crystal; space group; functional; energy of formation [eV per atom]; measured
geikielite (magnesium titanate); R-3, no. 148; LDA; -3.31; formation enthalpy -1572.6 kJ/mol, or -3.2598 eV/atom (trigonal, 298 K)
C15 NbCr2; Fd-3m, no. 227; PBE; -0.04; formation enthalpy -8.701 kJ/mol (drop solution calorimetry)
iron aluminate spinel; -; revTPSS; -2.45; formation enthalpy -470 kcal/mol, or -2.91 eV/atom (298 K)
Th3P4-type La3S4; -; MS2; -2.33; formation enthalpy -401 kcal/mol (298 K)